Sc$_5$AsSe$_4$ (Immm) by DFT-r2SCAN -> total magnetic moment per atom 0.0 μ_B/atom
Bi$_{16}$GeO$_{19}$(SO$_3$)$_7$ (P1) by DFT-HSE06 -> total magnetic moment per atom 0.0 μ_B/atom
CsAsSe$_2$ (P2$_1$/c) by DFT-r2SCAN -> modulus of rigidity 7 GPa, Young's modulus of elasticity 17 GPa
NaCaBi2 (P4/mmm) by DFT-r2SCAN -> modulus of rigidity 17 GPa, Young's modulus of elasticity 44 GPa
Ba$_2$SrSeO$_6$ (Fm$\bar{3}$m) by DFT-r2SCAN -> V/N 15 Å³ per atom
Mn3Co8Si5 (Pm-3m), dilute Li solute by DFT-r2SCAN -> enthalpy of dissolution per Li atom -0.30 eV, lithium solution energy E$_{sol}$ at saturation 0.19 eV, V(cell with one Li solute) − V(pristine cell) -2.8 Å3
SrPt3ZnB (P6/mmm) by DFT-r2SCAN -> V/N 16 Å³ per atom
In$_2$SnO$_5$ (Pnma), Cu$_{\mathrm{i}}$ defect by r2SCAN, against HSE06's band edges -> distance of the deepest charge transition level from the closer band edge 0.89 eV
MnAu$_4$ (I4/m) by DFT-r2SCAN -> total magnetic moment per atom 0.9 μ_B/atom [measured: saturation moment per atom 0.83 μB (Ni4Mo type, 0 K, ordered state)]
Ca$_2$Cu$_3$ (Cmcm) by DFT-r2SCAN -> total magnetic moment per atom 0.0 μ_B/atom
Pb3(PO4)2 (C2/c), (001) surface by DFT-r2SCAN (remark: a learned potential puts a cut that couldn't be used 0.11 J/m² lower) -> ionization potential (semilocal DFT) 8.45 eV, electron affinity E$_{ea}$ calculated with a semilocal XC functional 4.27 eV
orthorhombic AIS, P$_{\mathrm{S}}$ defect by the study of a defect (r2SCAN, against HSE06's band edges) -> defect formation energy at mid-gap under the most favorable growth conditions 1.16 eV
Ca$_{16}$RuSi$_7$O$_{32}$ (Cm) by DFT-r2SCAN -> modulus of rigidity 50 GPa, Young's modulus of elasticity 128 GPa
LiHfAl$_6$ (P4/mmm), (0 0 1) surface by DFT-r2SCAN -> surface energy σ 1.0 J m⁻²
Ca2TiO4 (Fd-3m) by DFT-r2SCAN -> density 3.40 g/cm3, energy above the convex hull of competing phases 88 meV/atom, E$_{coh}$ 6.19 eV atom⁻¹
Na$_3$VO$_4$ (trisodium vanadate) (Pmn2$_1$) by G0W0 with the Bethe-Salpeter equation (from r2SCAN) -> calculated optical bandgap at the G0W0/BSE level 3.95 eV, lowest G₀W₀-BSE excitation energy at Q = 0 4.00 eV, calculated electron–hole binding energy counted in the optical gap E$_{opt}$ 3.09 eV
Fe$_3$Co$_5$ (Cmmm) by r2SCAN with the RPA's correction -> mean energy of a vacancy set including the random-phase approximation correction 1.42 eV
BaMo3Te3 (P63/m) by DFT-r2SCAN -> V/N 27 Å³ per atom
yttrium hafnate pyrochlore, (1 1 0) surface by DFT-r2SCAN -> surface energy σ 1.4 J m⁻²
Y$_3$ScO$_6$ (Ia$\bar{3}$), Pd$_{\mathrm{Sc}}$ defect by r2SCAN, against HSE06's band edges -> depth of the donor charge transition level from the CBM 3.05 eV, acceptor level above the VBM 2.65 eV, distance of the deepest charge transition level from the closer band edge 2.65 eV, defect PL peak position 1.40 eV, defect capture barrier E$_b$ (classical) 0.37 eV
ZnIn$_2$SnP$_4$ (I$\bar{4}$), (1 0 2) surface by HSE06, as a correction to r2SCAN+rVV10 -> ionization energy I from DFT-HSE06 5.57 eV, electron affinity χ of the lowest-energy surface calculated with HSE06 4.05 eV
TiSn2O4 (P42/mbc) by DFT-HSE06 -> calculated lowest direct bandgap 2.00 eV [measured: band gap 1.5 eV (powder, surface photovoltage spectroscopy)]
ordered In$_{0.25}$Ga$_{1.75}$O$_3$ (P$\bar{1}$) by DFT-HSE06 -> calculated E$_g$ 3.9 eV
Zn$_{18}$IrW$_{17}$N$_{36}$ (P1) by DFT-r2SCAN -> V/N 10 Å³ per atom
Ba$_3$CuGa$_2$ (C2/c) by DFT-PBEsol -> average energy of a set of vacancies 1.11 eV
Fe$_{31}$RhPd$_{32}$ (I4/mmm) by DFT-r2SCAN -> max. atomic moment 3.31 μ_B, μ$_{0M}$ 1.46 T, absolute DOS spin polarization at E$_F$ 56 %, energy by which FM order is favored over the best competing order 16 meV per magnetic atom
Bi$_2$(SeO$_3$)$_3$ (bismuth(III) selenite) (P2$_1$/c) by DFT-HSE06 -> formation energy from the elements -0.9 eV atom⁻¹ [measured: Bi2(SeO3)3 (phase not stated): formation enthalpy -1403.2 kJ/mol (298.15 K, mean of two calorimetric determinations, calorimetry)]
Sc4PS2 (Cmcm), (011) surface by r2SCAN+rVV10 -> surface energy σ 1.3 J m⁻²
ZrMoGe (Pnma) by DFT-r2SCAN -> V/N 17 Å³ per atom
RbLa$_2$CuW$_4$O$_{16}$ (P1) by HSEsol -> total magnetic moment per atom 0.0 μ_B/atom
Cd3Al2Ge3O12 (Ia-3d) by r2SCAN+rVV10 -> formation energy from the elements -2.2 eV atom⁻¹
Cu$_2$IrO$_6$ (Pnnm), (1 0 0) surface by RPBE (remark: relaxed again to an a axis 6% longer than its try's) -> RPBE E$_{ad}$(OH) 1.22 eV